First-principles data

[TPSS] As1 I1 Sr1 Zn1 (No. 25): theoretical direct gap Eg,dir = 1.600 eV
[LDA] C4 Si3 Sn1 (No. 156), +1.5% biaxial strain in the (0001) plane: strain energy = 7.683 meV/atom, average in-plane stress (σxx + σyy)/2 (tensile > 0) = 7.193 GPa
[GGA-PBE] ScMo2Cr (P2/m), -1% biaxial strain in the (100) plane: density of states N(E) averaged over approximately EF ± 0.2 eV = 1.062 states/eV per atom, mean Fermi velocity ⟨vF⟩ = 3.510 10⁵ m/s, strain energy = 2.359 meV/atom, average in-plane stress (σxx + σyy)/2 (tensile > 0) = -2.454 GPa
[PET-MAD-S 1.6 (machine-learned potential)] C8 Si7 Sn1 (No. 6): bulk modulus = 202 GPa
[PET-MAD-S 1.6 (machine-learned potential)] Cd3 S4 Zn1 (No. 6): average volume per atom = 23.8 A^3/atom
[r²SCAN] C1 Ru4 Si3 (No. 146): density = 8.273 g/cm³, mean nearest-neighbour distance = 2.199 Å, lattice constant a = 6.744 Å, c lattice constant = 7.652 Å, average distance from the C site to its 13 nearest neighbors = 2.692 Å
[LDA] Hf1 S2 Se2 V1, two-dimensional structure, +1% biaxial strain in its plane: theoretical band gap = 0.00 eV
[r²SCAN] Mg2Zn3O5 (R3m): theoretical band gap = 1.85 eV; vs experiment: Zn0.6Mg0.4O (alloy, wurtzite, P63mc): optical gap = 4.35 eV (film, 298 K, direct-gap plot, excitonic edge, barrier layer, optical transmittance)
[SevenNet-l3i5 (machine-learned potential)] Al3 Eu1 Ga1 (No. 119), -1% biaxial strain in the (001) plane: average volume per atom = 21.2 A^3/atom
[GGA-PBEsol] Ga1 In1 O3 (No. 148), -2.4% uniaxial strain along [1-100]: average volume per atom = 11.3 A^3/atom; vs experiment: unstrained Ga1 In1 O3 (P63/mmc): volume = 11.42 Å³/atom (diffraction)
[GGA-PBEsol] Al3 As3 Ga2 Sb2 (No. 160), +2% biaxial strain in the (11-20) plane: strain energy = 7.266 meV/atom, average in-plane stress (σxx + σyy)/2 (tensile > 0) = 2.367 GPa
[GGA-PBEsol] N3 Ta1 W2 (No. 38), +1.5% biaxial strain in the (100) plane: longest center-to-vertex distance in the Ta coordination polyhedron = 2.218 Å, out-of-plane strain normal to (100) = -0.914 %
[SevenNet-0 (machine-learned potential)] La4 O4 S1 Se1 (No. 10) (remark: without LO-TO splitting): top zone-centre optical mode = 422 cm⁻¹
[r²SCAN] zinc blende ZnS: theoretical band gap = 2.72 eV; vs experiment: band gap = 3.68 eV (zincblende, 300 K)
[GGA-PBEsol] Mn1 S2 Zn1 (No. 8), +1% biaxial strain in the (001) plane, other dimensions held: theoretical band gap = 1.34 eV
[GGA-PBEsol] polar orthorhombic ZrO₂, +2% biaxial strain in the (100) plane, other dimensions held: theoretical band gap = 3.69 eV; vs experiment: unstrained ZrO2 (P21/c): band gap = 5.5 eV
[vdW-DF] CaF2 (P42/mnm): E − E(Pnma) = 34.87 meV/atom
[GGA-PBE] Co4 Ge1 P1 (No. 187): average volume per atom = 11.0 A^3/atom
[GGA-PBEsol] alpha-FeSi₂, +1.5% uniaxial strain along [100], other dimensions held: density of states N(E) averaged over approximately EF ± 0.2 eV = 0.400 states/eV per atom, mean Fermi velocity ⟨vF⟩ = 2.240 10⁵ m/s
[PET-MAD-S 1.6+D3(BJ) (machine-learned potential)] Ba2Hf2N3F3 (P-4m2): lowest optical phonon frequency at Γ (imaginary shown as negative) = 79.51 cm⁻¹
[PBE+D3(BJ)] Cd1 O2 Sn1 (No. 99), at 2 GPa: average volume per atom = 16.0 A^3/atom
[LDA] S2 W1 (No. 194): theoretical band gap = 0.81 eV; vs experiment: band gap = 1.4 eV (layered van der Waals crystal, 300 K, ionic liquid-gated ambipolar transistor transfer curves)
[revPBE] Bi1 Fe1 Mo1 P1 (No. 6) (remark: doubtful: it includes the strain energy of another functional's geometry): enthalpy of formation = 0.07 eV per atom
[LDA] 1T-PtSSe: mean Fermi velocity ⟨vF⟩ = 4.059 10⁵ m/s
[RPBE+D3] Be2 Si1 (No. 225), -0.5% biaxial strain in the (001) plane: average volume per atom = 12.0 A^3/atom
[rSCAN] Al2 Ni1 Ta1 (No. 119), +3% uniaxial strain along [110], other dimensions held: density of states N(E) averaged over approximately EF ± 0.2 eV = 0.731 states/eV per atom, mean Fermi velocity ⟨vF⟩ = 3.322 10⁵ m/s
[SevenNet-l3i5 (machine-learned potential)] Al7 Ba1 Ca1 Ga1 (No. 3), -1% biaxial strain in the (010) plane: strain energy = 0.987 meV/atom, average in-plane stress (σxx + σyy)/2 (tensile > 0) = -0.703 GPa
[MACE-MPA-0 (machine-learned potential)] Ag1 Ba1 La1 O6 Te1 (No. 216): average volume per atom = 15.1 A^3/atom
[PET-OMat-S (machine-learned potential)] La1 Pt2 Zn1 (No. 123): enthalpy of formation = -0.72 eV per atom
[PET-OMAD-S (machine-learned potential)] Cd1 S1 Se1 Zn1 (No. 156), at 1 GPa (remark: without LO-TO splitting): top zone-centre optical mode = 323 cm⁻¹
[GGA-PBE] Mg2 S1 Se1 (No. 156): average volume per atom = 24.9 A^3/atom
[PET-MAD-S 1.6 (machine-learned potential)] Hg2 Te3 Zn1 (No. 119): c44 = 22.53 GPa, Poisson's ratio (Voigt–Reuss–Hill average) = 0.335, polycrystalline P-wave velocity = 2.968 km s⁻¹, shear sound speed (polycrystalline) = 1.478 km s⁻¹, θD from the mean sound velocity = 153.9 K